First-principles data

Compound	Space group	Case	expt.	Functional	Remark	Result
Cr3Pd2	I4/mmm	-	-	r²SCAN	-	a 2.775 angstrom; length of lattice vector c 16.70 angstrom; volumetric mass density 9.526 g/cc; mean NN distance 2.495 angstrom; shortest nearest-neighbor distance 2.405 angstrom
HfTi2RuO8	Pmmm	-	-	r2SCAN+rVV10	not the ground state	density of states N(E) averaged over approximately E_F ± 0.4 eV 0.126 states/eV per atom; DOS spin polarization near E_F -96.50 %; largest local magnetic moment (spin contribution) 1.254 μ_B
ThZr2O6	C2/m	-	-	GGA-PBEsol	-	Debye temperature from elastic constants 402.6 K
TiSiGe	Fdd2	(010) surface, 6.5 Å film	-	r²SCAN	-	density of states N(E) averaged over approximately E_F ± 0.2 eV 0.940 states/eV per atom
Ga2Al3P2Sb3	Cm	-	-	evGW0@r2SCAN	-	computed E_gap 1.09 eV
B20 RuGe	-	Be at the Ru position, 6.25% Be substitution	undoped RuGe (B20 cubic, P213): band gap = 0.15 eV (ceramic, electrical resistivity)	HISS+SOC	-	computed maximum bandgap in the neighbourhood of the Fermi energy 0.742 eV; computed occupied-unoccupied gap 0.742 eV
Fe2Co5Pd5	C2/m	-	-	GGA-PBEsol	-	V/N 12.5 Å³ per atom
SrCa3Zn2(110) surface	P4mm	5.3-Å-thick slab	-	r²SCAN	-	surface formation energy 0.56 J/m2
CoGe	R-3m	-	-	GGA-PBEsol	-	density of states N(E) averaged over approximately E_F ± 0.4 eV 0.720 states/eV per atom; DOS spin polarization near E_F -39.45 %; isotropic shear modulus μ (Hill approximation) 28.96 GPa; modulus of elasticity (Hill average) 82.30 GPa; stiffness matrix element C11 216.6 GPa; stiffness matrix element C12 156.4 GPa
Ba4Zn2Bi3Sb	Cm	-	-	HSE	-	mixing enthalpy with respect to Cmc21 Ba2ZnBi2 and Cmc21 Ba2ZnSb2 0.277 meV per atom
MgAs4	P2_1/c	-	MgAs4 (P41212): volume = 22.91 Å³/atom (diffraction)	HSE	-	V/N 23.3 Å³ per atom
ThPt2Si2	Fmmm	-	-	r2SCAN+SOC	-	density of states N(E) averaged over approximately E_F ± 0.4 eV 0.485 states/eV per atom; isotropic shear modulus μ (Hill approximation) 47.72 GPa; modulus of elasticity (Hill average) 130.9 GPa; Poisson's ratio (Voigt–Reuss–Hill average) 0.372; longitudinal sound velocity v_l (polycrystalline) 4.315 km s⁻¹; v_t (polycrystal) 1.948 km s⁻¹
UAu2Al2	Cmme	-	-	r²SCAN	not the ground state	magnetic moment per atom 0.60 μ_B/atom
Al3As2Sb	P6_3mc	Te at the As position (site 1 of 2), substituted fraction x = 1/16	-	HLE16	-	computed maximum bandgap in the neighbourhood of the Fermi energy 0.862 eV; computed occupied-unoccupied gap 0.000 eV
Rb2NiBr4Cl2	I4/mmm	neutral Ni interstitial, pure-element reservoirs, 36-atom supercell	-	GGA-PBEsol	doubtful	formation energy -0.70 eV
Ti3Nb2	I4/mmm	(001) surface, 21.8 Å film	-	WC	doubtful: it includes the strain energy of another functional's geometry	surface formation energy 1.81 J/m2
MgWO4	C2/c	nanosheet, 1-layer slab	-	r2SCAN+rVV10	-	electron affinity 4.15 eV
Mg12In3Bi	P4/mmm	neutral Mg vacancy defect (site 1 of 5), pure-element reservoirs, 32-atom supercell	-	HSE	doubtful: it includes the strain energy of another functional's geometry	formation energy 0.87 eV
Li2RaSiS4	I-42m	-	-	PET-MAD-S 1.6 (machine-learned potential)	-	softest optical mode frequency at q = 0 (negative if unstable) 63.99 1/cm
BaSnO3	Imma	Ga at the Sn position, substituted fraction x = 1/6	-	r²SCAN	doubtful	substitution energy 1.82 eV
pyrite-type MgO2	-	In at the Mg position, 12.5% In substitution	MgO2 (Pa-3): optical gap = 4.41 eV (nanostructure, UV-Vis absorption)	HSE	-	computed maximum bandgap in the neighbourhood of the Fermi energy 4.855 eV; computed occupied-unoccupied gap 0.000 eV
MgAg8Sn2	C2/m	(110) surface, 3.9 Å film	-	GGA-PBEsol	-	density of states N(E) averaged over approximately E_F ± 0.2 eV 0.414 states/eV per atom
Co2Al3	I4/mmm	(001) surface, 14.1 Å film	-	PET-OMat-S (machine-learned potential)	-	surface formation energy 1.21 J/m2
Mg2Fe3P	R-3m	In at the Mg position, 25% In substitution	-	LDA	not the ground state	density of states N(E) averaged over approximately E_F ± 0.4 eV 0.791 states/eV per atom; DOS spin polarization near E_F -30.91 %; net magnetic moment of the simulation cell (spin only) 8.263 μ_B; largest local magnetic moment (spin contribution) 1.435 μ_B
AgBrCl	Cm	sheet, 4 layers	-	r²SCAN	doubtful	WF 6.54 eV
Ga2PbBr6	R3	neutral Pb-on-Ga antisite (site 1 of 2), 36-atom cell, from the pure elements	-	HSE06+D3(BJ)	doubtful: it includes the strain energy of another functional's geometry	formation energy 0.88 eV
RbSnCl3(100) surface	P2_1/m	11.0-Å-thick slab	-	HSEsol	-	electron affinity 2.39 eV
Pt2Pd7(10-10) surface	P-62m	6.6-Å-thick slab	-	r2SCAN+SOC	doubtful: it includes the strain energy of another functional's geometry	surface formation energy 1.64 J/m2
BaThP2O8	C2/c	-	-	HSE	-	computed maximum bandgap in the neighbourhood of the Fermi energy 7.492 eV; computed occupied-unoccupied gap 7.492 eV
Ti5Rh4Pt(101) surface	P4/mmm	11.4-Å-thick slab	-	HISS	-	WF 3.81 eV
Li2PtBr6	P-31m	-	-	mBEEF	-	electron band mass 2.06 m0
Ti3In2Se6	C2/m	W substituting for Ti (site 2 of 2), 1 in 9	-	r²SCAN	-	density of states N(E) averaged over approximately E_F ± 0.4 eV 0.446 states/eV per atom